Calculated properties

We ran r2SCAN meta-GGA on pyrochlore Hg$_{2}$Ta$_{2}$O$_{7}$ and found that its formation enthalpy is -2.16 eV/atom. We ran r2SCAN+D4 on 2H-TaS$_{2}$ and found that its formation enthalpy is -1.22 eV/atom. Experiment gives TaS2 (P63/mmc) a formation enthalpy of -354 kJ/mol, or -1.223 eV/atom (powder, Kubaschewski's thermochemical tables). We ran r2SCAN+rVV10 on Zn$_{2}$SnSiN$_{4}$ in Pmn2$_{1}$ and found that its formation enthalpy is -0.56 eV/atom. When Na3LiMo6Se8 in P1 is calculated with r2SCAN meta-GGA, the formation enthalpy is -0.86 eV/atom. When lithium vanadium oxide (LiVO$_{3}$) in P2$_{1}$/c is calculated with r2SCAN+U, the formation enthalpy is -2.41 eV/atom. When Sr4PdSe3 in P-6m2 is calculated with r2SCAN+rVV10, the formation enthalpy is -1.86 eV/atom. When Ho2Pt in Pnma is calculated with r2SCAN meta-GGA, the formation enthalpy is -1.07 eV/atom. We ran r2SCAN+rVV10 on MgInAsTe in P3m1 and found that its formation enthalpy is -0.66 eV/atom. When LiCa$_{2}$IBr$_{2}$ClF in P2$_{1}$/m is calculated with r2SCAN+rVV10, the formation enthalpy is -2.45 eV/atom. When magnesium scandium oxide (Mg$_{2}$Sc$_{2}$O$_{5}$) in Cmcm is calculated with r2SCAN meta-GGA, the formation enthalpy is -3.38 eV/atom. When K$_{2}$Nb$_{6}$P$_{3}$S$_{6}$ in P$\bar{6}$2m is calculated with r2SCAN meta-GGA, the formation enthalpy is -1.24 eV/atom. When Hg$_{2}$ZnBr$_{2}$Cl$_{2}$ in C2 is calculated with r2SCAN+rVV10, the formation enthalpy is -0.84 eV/atom. When PaPt2In in P21/m is calculated with r2SCAN meta-GGA, the formation enthalpy is -0.92 eV/atom. We ran r2SCAN meta-GGA on indium gallium nitride (In$_{2}$GaN$_{3}$) in P6$_{1}$ and found that its formation enthalpy is -0.26 eV/atom. When MgMn2Rh4Hg2H in I4/mmm is calculated with r2SCAN meta-GGA, the formation enthalpy is -0.27 eV/atom. When K3YIr6O19 in R3 is calculated with r2SCAN meta-GGA, the formation enthalpy is -1.23 eV/atom. When intermetallic Ta$_{2}$MnCo$_{3}$ in R$\bar{3}$m is calculated with r2SCAN meta-GGA, the formation enthalpy is -0.12 eV/atom. We ran r2SCAN meta-GGA on BaAl2C2 in I4/mcm and found that its formation enthalpy is -0.04 eV/atom. We ran r2SCAN+rVV10 on MgCd2ZnTe4 in I-4 and found that its formation enthalpy is -0.64 eV/atom. We ran HSE06 hybrid DFT on calcium gold vanadium oxide (Ca$_{3}$AuV$_{12}$O$_{32}$) in P1 and found that its formation enthalpy is -2.46 eV/atom. We ran r2SCAN meta-GGA on barium beryllium tantalum oxide (Ba$_{5}$BeTa$_{24}$O$_{66}$) in P3 and found that its formation enthalpy is -3.15 eV/atom. When SnGeAsTe in P4/mmm is calculated with r2SCAN+rVV10, the formation enthalpy is 0.02 eV/atom. We ran r2SCAN+rVV10 on titanium molybdenum cobalt silicide (TiMoCo$_{2}$Si$_{2}$) in Pmn2$_{1}$ and found that its formation enthalpy is -0.64 eV/atom. When barium molybdenum oxide (BaMoO$_{3}$) in P4/mmm is calculated with r2SCAN+U, the formation enthalpy is -2.64 eV/atom. Experiment gives BaMoO3 (cubic perovskite, Pm-3m) a formation enthalpy of -1228 kJ/mol (powder, 298.15 K, oxygen bomb calorimetry). We ran r2SCAN meta-GGA on MgMnW3N5 in P3m1 and found that its formation enthalpy is -0.69 eV/atom. We ran r2SCAN meta-GGA on intermetallic Ti$_{3}$Co$_{4}$Cu in R$\bar{3}$m and found that its formation enthalpy is -0.28 eV/atom. When BaCuGa in P213 is calculated with r2SCAN meta-GGA, the formation enthalpy is -0.34 eV/atom. We ran r2SCAN meta-GGA on nickel iridium germanide (NiIr$_{2}$Ge$_{6}$) in P4/mbm and found that its formation enthalpy is -0.18 eV/atom. When V2ZnN in Cmcm is calculated with DFT (PBEsol), the formation enthalpy is -0.77 eV/atom. We ran r2SCAN meta-GGA on scandium vanadium carbide (Sc$_{4}$V$_{7}$C$_{9}$) in Cm and found that its formation enthalpy is -0.57 eV/atom. We ran DFT (PBEsol) on M′-type NdTaO$_{4}$ and found that its formation enthalpy is -3.27 eV/atom. We ran r2SCAN+rVV10 on LiLaYTiO$_{5}$Cl in P4/nmm and found that its formation enthalpy is -3.34 eV/atom.